Calculated properties

According to r2SCAN, MnBe2 (P63/mmc) has a largest atomic moment of 3.06 μB, a magnetisation of 0.00 T, a size of the spin polarisation at Fermi level of 0.0 % and a lead of parallel spins over the best other order of -226 meV per magnetic atom. According to r2SCAN, KCaSiB7 (No. 26) has a shear modulus of 94.7 GPa and a Young's modulus of 226 GPa. At the r2SCAN level, MgNiS4 (No. 14) shows a density of 3.34 g/cm³ and a cohesive energy of 3.75 eV/atom. According to HSE06, BeSnF4 (No. 11) has a computed band gap of 5.64 eV. According to HSE06, BaMgAsF (No. 129) has a formation energy of -2.22 eV per atom. At the r2SCAN level, Sr2P2S6 (No. 14) shows a formation energy of -1.33 eV per atom. At the r2SCAN level, Rb4Pb3P4S15 (P1) shows a computed band gap of 2.60 eV. At the r2SCAN+U level, NaLa2FeO6 (No. 148) shows a computed least direct gap of 1.94 eV. According to r2SCAN, OsBe4Si (F-43m) has a magnetic moment of 0.00 μB per atom. According to r2SCAN, MnTa3N4 (P2/c) has a formation energy of -1.03 eV per atom. At the r2SCAN level, Zr2Ru (No. 140) shows a formation energy of -0.40 eV per atom. According to PBE, orthorhombic CrB has a shear modulus of 222.6 GPa and a Young's modulus of 536 GPa. According to PBE0, LiLu2O3(OH) (R3m) has a volume of 11.4 Å³ per atom. At the PBE level, CaHF3 (No. 33) shows a volume of 11.8 Å³ per atom. At the r2SCAN+U level, NiOsO3(OH) (No. 9) shows a magnetic moment of 0.00 μB per atom. According to r2SCAN, ScMn6AlGe5 (P-6m2) has a largest atomic moment of 2.53 μB, a magnetisation of 0.00 T, a size of the spin polarisation at Fermi level of 0.0 % and a lead of parallel spins over the best other order of -8 meV per magnetic atom. At the PBE level, ordered Cs0.5K0.5 (No. 63) shows a formation energy of 0.01 eV per atom. According to r2SCAN, LiYTl (No. 194) has a formation energy of -0.41 eV per atom. At the r2SCAN+U level, CuCoF6 (P21/c) shows a density of 4.27 g/cm³ and an energy above competing phases of -10 meV/atom. According to r2SCAN+U fit to orders, mean field, CsVF3 (P63/mmc) (transition: Néel) has a mean-field Néel temperature by the fit to orders of 242 K. At the r2SCAN+rVV10 level, Cs2AgAsCl6 (P4mm) shows a density of 3.89 g/cm³ and a cohesive energy of 3.05 eV/atom. According to r2SCAN, Li2ScPS (No. 164) has a bulk modulus of 62 GPa. According to HSE06, Sr2NCl (R-3m) has a computed band gap of 2.88 eV. At the DD-r2SCANH with spin-orbit coupling level, KAuS (No. 63) shows an excess of the least direct gap over the band gap by DD-r2SCANH of 0.22 eV. At the r2SCAN+rVV10 level, AuTaN2 (No. 166) shows a formation energy of -0.63 eV per atom. At the r2SCAN+U level, Li9Fe5O14 (P1) (remark: the magnetic order is undecided) shows a magnetic moment of 0.11 μB per atom. At the a Pourbaix diagram (r2SCAN+rVV10, with tabulated energies of ions and oxides) level, PtSbTe (No. 198) shows a largest driving force to decompose in water at pH 13 from −0.7 to 0.7 V of 0.82 eV per atom. At the r2SCAN level, CsK2CoO2 (No. 139) shows a magnetic moment of 0.00 μB per atom. According to r2SCAN, K2C2O5 (No. 4) has a magnetic moment of 0.00 μB per atom. According to HSE06, LiCuS (Fddd) has a volume of 16.9 Å³ per atom. According to r2SCAN+U, NiF3 (C2/c) has a formation energy of -1.83 eV per atom. According to PBE, Cs3PdAu (No. 62) has a formation energy of -0.08 eV per atom.